Calculations on monoclinic Ti4Si3Ge in Cm, No. 8 with r²SCAN yield a D_calc of 4.807 g/cm^3, an average distance from each atom to its closest neighbor of 2.478 Å, an a of 7.078 Å, a lattice parameter b of 7.227 Å, a lattice constant c of 5.026 Å and a conventional-cell β of 110.6 °.
In the lab, InN (P63mc) shows a density of 6.81 g/cm³ (298 K). Calculations on rock-salt InN with PBEsol yield a D_calc of 8.522 g/cm^3, an average distance from each atom to its closest neighbor of 2.324 Å, an a of 4.648 Å and a N-site bond length averaged over the 6 nearest neighbours of 2.324 Å.
With r²SCAN, we obtain for PbSiO4 in P2/c a D_calc of 7.887 g/cm^3, an average distance from each atom to its closest neighbor of 1.828 Å, an a of 4.657 Å, a lattice parameter b of 5.569 Å, a lattice constant c of 4.882 Å and a conventional-cell β of 95.55 °.
With r²SCAN, we obtain for monoclinic ZnHg2Cd2Te5 in Cm, No. 8 a D_calc of 6.514 g/cm^3, an average distance from each atom to its closest neighbor of 2.765 Å, an a of 15.16 Å, a lattice parameter b of 4.572 Å, a lattice constant c of 11.21 Å and a conventional-cell β of 119.3 °.
With r²SCAN, we obtain for tetragonal AlZrC2 in P4/mmm, No. 123 a D_calc of 5.043 g/cm^3, an average distance from each atom to its closest neighbor of 2.226 Å, an a of 3.243 Å, a lattice constant c of 4.452 Å and a Zr-site bond length averaged over the 6 nearest neighbours of 2.271 Å.
With HSE06, we obtain for orthorhombic Pd3LiNaO4 in Imm2, No. 44 a D_calc of 6.371 g/cm^3, an average distance from each atom to its closest neighbor of 2.066 Å, an a of 2.989 Å, a lattice parameter b of 5.397 Å, a lattice constant c of 13.35 Å and a mean interatomic distance between sodium and its 4 nearest neighbouring atoms of 2.335 Å.
With PBEsol, we obtain for tetragonal MgNaBN2 in I-4m2, No. 119 a D_calc of 1.933 g/cm^3, an average distance from each atom to its closest neighbor of 1.696 Å, an a of 4.091 Å, a lattice constant c of 8.841 Å and a Na-site bond length averaged over the 4 nearest neighbours of 2.221 Å.
Calculations on MgPbSi2Sb4 in I-4 with PBEsol yield a D_calc of 5.369 g/cm^3, an average distance from each atom to its closest neighbor of 2.667 Å, an a of 6.996 Å, a lattice constant c of 9.793 Å and a Pb-site bond length averaged over the 4 nearest neighbours of 3.080 Å.
Calculations on rhombohedral TiO3 in R-3m, No. 166 with r²SCAN yield a D_calc of 2.821 g/cm^3, an a of 5.650 Å and a lattice constant c of 6.123 Å.
As measured, RbO3Cl (R3m) has a density of 3.19 g/cm³ (given as specific gravity) and a = 6.089, c = 8.174 Å (298 K, X-ray powder diffraction). Calculations on rhombohedral RbO3Cl in R3m, No. 160 with r²SCAN yield a D_calc of 3.277 g/cm^3, an average distance from each atom to its closest neighbor of 1.805 Å, an a of 6.066 Å, a lattice constant c of 8.060 Å and a Rb-site bond length averaged over the 19 nearest neighbours of 3.392 Å.
Calculations on monoclinic Mg4Ca2Te3S3 in C2/m, No. 12 with PBEsol yield a D_calc of 3.853 g/cm^3, an average distance from each atom to its closest neighbor of 2.704 Å, an a of 20.76 Å, a lattice parameter b of 4.008 Å, a lattice constant c of 7.186 Å and a conventional-cell β of 108.9 °.
With r²SCAN, we obtain for YGe2TaO8 in I-4 a D_calc of 7.106 g/cm^3, an average distance from each atom to its closest neighbor of 1.834 Å, an a of 4.868 Å, a lattice constant c of 10.71 Å and an Y-site bond length averaged over the 8 nearest neighbours of 2.310 Å.
Calculations on RbAlCl6 in P1 with r²SCAN yield a D_calc of 2.015 g/cm^3, an average distance from each atom to its closest neighbor of 2.287 Å, an a of 5.997 Å, a lattice parameter b of 6.676 Å, a lattice constant c of 6.960 Å and a ⟨d_NN⟩ for Cl of 2.121 Å.
Calculations on hexagonal SnNiLa in P6_3/mmc, No. 194 with PBEsol yield a D_calc of 7.655 g/cm^3, an average distance from each atom to its closest neighbor of 2.822 Å, an a of 4.516 Å, a lattice constant c of 7.770 Å and a Sn-site bond length averaged over the 3 nearest neighbours of 2.607 Å.
With r2SCAN+D3(BJ), we obtain for monoclinic Nb3SeS8 in C2/m, No. 12 a D_calc of 4.261 g/cm^3, an average distance from each atom to its closest neighbor of 2.440 Å, an a of 11.48 Å, a lattice parameter b of 7.027 Å, a lattice constant c of 5.934 Å and a conventional-cell β of 90.14 °.
With r²SCAN, we obtain for trigonal Hg2STe in P3m1, No. 156 a D_calc of 7.588 g/cm^3, an average distance from each atom to its closest neighbor of 2.637 Å, an a of 4.417 Å, a lattice constant c of 7.264 Å and a Hg-site bond length averaged over the 4 nearest neighbours of 2.716 Å.
With r²SCAN, we obtain for cubic AlCuPtRu in F-43m, No. 216 a D_calc of 12.07 g/cm^3, an average distance from each atom to its closest neighbor of 2.585 Å, an a of 5.970 Å and a Cu-site bond length averaged over the 8 nearest neighbours of 2.585 Å.
Calculations on Cd4MgTe5 in Imm2 with r²SCAN yield a D_calc of 5.284 g/cm^3, an average distance from each atom to its closest neighbor of 2.822 Å, an a of 4.629 Å, a lattice parameter b of 23.11 Å, a lattice constant c of 6.533 Å and a Mg-site bond length averaged over the 4 nearest neighbours of 2.799 Å.
With r²SCAN, we obtain for monoclinic AgKO2 in C2/c, No. 15 a D_calc of 3.780 g/cm^3, an average distance from each atom to its closest neighbor of 2.176 Å, an a of 6.751 Å, a lattice parameter b of 8.515 Å, a lattice constant c of 5.793 Å and a conventional-cell β of 109.2 °.
In experiments on LaRbS2 (R-3m), a = 4.292, c = 22.89 Å (α-NaFeO2 type, X-ray diffraction). Calculations on rhombohedral LaRbS2 in R-3m, No. 166 with PBEsol yield a D_calc of 4.023 g/cm^3, an average distance from each atom to its closest neighbor of 3.003 Å, an a of 4.269 Å, a lattice constant c of 22.64 Å and a La-site bond length averaged over the 6 nearest neighbours of 2.887 Å.
With r²SCAN, we obtain for tetragonal ZrSc2In in P4/mmm, No. 123 a D_calc of 5.308 g/cm^3, an average distance from each atom to its closest neighbor of 3.122 Å, an a of 3.343 Å, a lattice constant c of 8.282 Å and an In-site bond length averaged over the 12 nearest neighbours of 3.182 Å.
Calculations on tetragonal ScCaSe2 in P4/mmm, No. 123 with r²SCAN yield a D_calc of 4.389 g/cm^3, an average distance from each atom to its closest neighbor of 2.843 Å, an a of 4.021 Å, a lattice constant c of 5.686 Å and a Sc-site bond length averaged over the 6 nearest neighbours of 2.843 Å.
In experiments on unstrained SrSe (Fm-3m), the density is 4.54 g/cm³. With r²SCAN, we obtain for rock-salt SrSe in Fm-3m (-3.6% biaxial strain in the (001) plane) a D_calc of 4.761 g/cm^3, an average distance from each atom to its closest neighbor of 3.026 Å, a smallest first-neighbour distance of selenium of 3.026 Å, a distance from Se to its farthest first-shell neighbor of 3.173 Å and a lattice strain perpendicular to the (001) planes of 1.099 %.
With r²SCAN, we obtain for rhombohedral Ga5PAsSb3 in R3m, No. 160 a D_calc of 5.264 g/cm^3, an average distance from each atom to its closest neighbor of 2.506 Å, an a of 4.181 Å and a Ga-site bond length averaged over the 4 nearest neighbours of 2.563 Å.